Within PET-OMat-S (machine-learned potential), LiMgMn3NaO8 in No. 160 is found to have a bulk elastic modulus of 95 GPa.

beta-CSi was studied in vdW-DF-cx, where its bulk elastic modulus equals 217 GPa. Experiment gives CSi (F-43m) a bulk modulus of 220 GPa (β).

MoNbW2 in No. 44 was studied in PET-OMAD-S (machine-learned potential), where its bulk elastic modulus equals 250 GPa.

CSi5 in No. 12 was studied in DFT (PBE), where its bulk elastic modulus equals 109 GPa.

As3PSn2Zn2 in No. 5 was studied in MACE-MPA-0+D3(BJ) (machine-learned potential), where its bulk elastic modulus equals 72 GPa.

AlGaIn2Sb4 in No. 8 was studied in PET-OMAD-S (machine-learned potential), where its bulk elastic modulus equals 45 GPa.

cubic BaO3Sn in No. 221 was studied in SevenNet-0 (machine-learned potential), where its bulk elastic modulus equals 135 GPa. In the lab, it shows a bulk modulus of 176 GPa (cubic perovskite, powder, 300 K, high-pressure synchrotron x-ray diffraction).

LiNaO6Ta2 in No. 146 was studied in DFT (PBEsol), where its bulk elastic modulus equals 86 GPa.

ordered Ba0.5Sr0.5F2 in No. 166 was studied in DFT (PBE), where its bulk elastic modulus equals 59 GPa.

Within DFT (PBEsol), Cd2O6TiZr in No. 146 is found to have a bulk elastic modulus of 147 GPa.

Within SevenNet-l3i5 (machine-learned potential), Co4MnNi3 in No. 115 is found to have a bulk elastic modulus of 171 GPa.

Within DFT (LDA), InNbS6Tl4 in No. 8 is found to have a bulk elastic modulus of 38 GPa.

Within DFT (PBE), ordered In0.75Ga0.25Sb in No. 215 is found to have a bulk elastic modulus of 38 GPa.

AgCuNiSn in No. 216 was studied in DFT (r2SCAN), where its bulk elastic modulus equals 132 GPa.

Within DFT (PBEsol), Ag2CsI3 in No. 63 is found to have a bulk elastic modulus of 11 GPa.

Within DFT (PBE), In5Sb3 in No. 139 is found to have a bulk elastic modulus of 41 GPa.